r2SCAN gives TiGaSi (space group Cmcm) a unit-cell edge length a of 3.646 Å, a b lattice parameter of 13.60 Å, a cell length c of 3.617 Å, a density of 5.395 g cm⁻³ and an average nearest-neighbor distance ⟨dNN⟩ of 2.545 Å.
r2SCAN+D3(BJ) predicts that GeBiTe₃ (space group P3̄1m, #162) has a unit-cell edge length a of 7.358 Å, a cell length c of 7.280 Å, a density of 6.464 g cm⁻³, an average nearest-neighbor distance ⟨dNN⟩ of 2.669 Å and an average Te nearest-neighbor distance of 2.590 Å.
PBEsol gives IrSnTe4 (space group P-1) a unit-cell edge length a of 4.078 Å, a b lattice parameter of 6.778 Å, a cell length c of 7.037 Å, a density of 8.372 g cm⁻³, an average nearest-neighbor distance ⟨dNN⟩ of 2.706 Å and an average distance from Sn to its 6 nearest neighbors of 2.948 Å.
r2SCAN+rVV10 gives Sn₂PbGeSe₂Te₂ (space group Pm, #6) a unit-cell edge length a of 4.674 Å, a b lattice parameter of 4.246 Å, a cell length c of 11.79 Å, a density of 6.602 g cm⁻³, an average nearest-neighbor distance ⟨dNN⟩ of 2.759 Å and a β (conventional cell) of 90.34 °.
r2SCAN gives VNi₆Bi (space group P4/mmm, #123) (-1% biaxial strain in the (001) plane) a unit-cell edge length a of 3.622 Å, a cell length c of 7.417 Å, a density of 10.44 g cm⁻³, an average nearest-neighbor distance ⟨dNN⟩ of 2.480 Å, a minimum first-shell distance around Bi of 2.561 Å and a maximum distance from Bi to its first-shell neighbors of 2.739 Å.
In the lab, unstrained SnS2 (hexagonal, P-3m1) shows a density of 4.5 g/cm³. In the lab, unstrained SnS2 (rhombohedral R-3m) shows a = 3.64, c = 53 Å. r2SCAN+D3(BJ) gives SnS₂ (space group R3̄m, #166) (+4.5% uniaxial strain along [1-100]) a unit-cell edge length a of 3.776 Å, a cell length c of 52.82 Å, a density of 4.307 g cm⁻³, an average nearest-neighbor distance ⟨dNN⟩ of 2.563 Å, a minimum first-shell distance around S of 2.563 Å and a maximum distance from S to its first-shell neighbors of 2.639 Å.
When Al4CO4 (Cmc21) is measured, a = 5.76, b = 8.537, c = 9.121 Å (diffraction, on the paper's own axes). r2SCAN predicts that Al₄CO₄ (space group Cmc2₁, #36) (-1% uniaxial strain along [010]) has a unit-cell edge length a of 5.751 Å, a b lattice parameter of 8.453 Å, a cell length c of 9.122 Å, a density of 2.755 g cm⁻³, an average nearest-neighbor distance ⟨dNN⟩ of 1.798 Å and a minimum first-shell distance around C of 1.897 Å.
r2SCAN predicts that Na₂PbCdCl₆ (space group R3, #146) (+1.5% uniaxial strain along [1-100]) has a unit-cell edge length a of 7.059 Å, a cell length c of 18.75 Å, a density of 3.596 g cm⁻³, an average nearest-neighbor distance ⟨dNN⟩ of 2.691 Å, a minimum first-shell distance around Na of 2.732 Å and a maximum distance from Na to its first-shell neighbors of 2.890 Å.